DFT results

manganese tetraboride (No. 71), ε_biax = +0.5% in the (001) plane by OFR2 => magnetic moment 0.1 μB per atom
cesium lithium manganese hydride Cs₂LiMnH₆ (No. 164) by PBEsol+SOC => magnetic moment 0.2 μB per atom
vanadium copper telluride VCuTe₂ (No. 11), parallel spins by DFT-HSE06 => magnetic moment 0.5 μB per atom
Co5In2Ni (R3m), -1% biaxial strain in the (10-10) plane by DFT-r2SCAN => magnetic moment 1.2 μB per atom
Ta-Co-Ag compound Ta₂Co₃Ag₂ (No. 160) by DFT-PBEsol => magnetic moment 0.4 μB per atom
Mn-Fe-Ga compound Mn₂FeGa (No. 216) by DFT-PBEsol (remark: doubtful) => magnetic moment 0.3 μB per atom; vs measured: Mn2FeGa (tetragonal Heusler (D0_22-type), I4/mmm): saturation moment per atom = 0.1775 μB (5 K, magnetometry)
HfFeBC (P4/nmm), +4.5% biaxial strain in the (001) plane, other dimensions held by DFT-PBEsol (remark: not the ground state) => magnetic moment 0.3 μB per atom
Pu-Tl compound PuTl₃ (No. 221), ε_biax = +3% in the (111) plane by DFT-HSE06 => magnetic moment 0.0 μB per atom
potassium molybdenum osmium oxide KMoOsO₆ (No. 163) by N12 (remark: doubtful) => magnetic moment 0.3 μB per atom
Nb-Cu compound NbCu₃ (No. 221) by PBEsol+SOC (remark: doubtful) => magnetic moment 0.2 μB per atom
HfCo2P2 (I4/mmm) by DFT-PBEsol => magnetic moment 0.2 μB per atom
MgTaCo4Ga2 (P4/mmm) by PBEsol+SOC => magnetic moment 0.1 μB per atom
Mg-Pt-Ir compound Mg₂Pt₉Ir (No. 123) by HISS (remark: doubtful) => magnetic moment 0.4 μB per atom
cobalt nickel germanide Co₆NiGe₄ (No. 156) by PBEsol+SOC => magnetic moment 0.3 μB per atom
Fe-Ir compound FeIr₃ (No. 221), [110] axis strained uniaxially by +2.25% by DFT-PBEsol => magnetic moment 0.0 μB per atom
W-Ir-Co compound WIr₃Co₂ (No. 12) by DFT-PBEsol (remark: doubtful) => magnetic moment 0.4 μB per atom
Ni-Pd-Fe compound NiPd₂Fe (No. 123) by WC => magnetic moment 1.1 μB per atom
Pu-Au-In compound Pu₂Au₂In (No. 127) by DFT-HSE06 (remark: not the ground state) => magnetic moment 2.2 μB per atom
caesium hexafluoromanganate(IV) (No. 164), ε_biax = -1% in the (0001) plane by DFT-HSE06 => magnetic moment 0.3 μB per atom
lanthanum chromium silicide LaCrSi (No. 129) by DFT (LDA) (remark: doubtful: the run may have ended in a false, metastable or unconverged electronic or spin state) => magnetic moment 0.0 μB per atom
Fe-Co-Pt-Pd compound FeCoPtPd (No. 47), lattice fixed to that of FeCoPtNi by DFT-PBEsol => magnetic moment 1.3 μB per atom
manganese phosphide Mn₄P₃ (No. 12), at 12 gigapascals by DFT-HSE06 => magnetic moment 1.5 μB per atom
sodium scandium titanium oxide Na₂ScTiO₄ (No. 10), (001)-plane biaxial strain: +2.4%, cell clamped out of plane by DFT-r2SCAN => magnetic moment 0.1 μB per atom
CsVAs₂O₇ (No. 5), ε_biax = +4.5% in the (010) plane by PBEsol+SOC => magnetic moment 0.2 μB per atom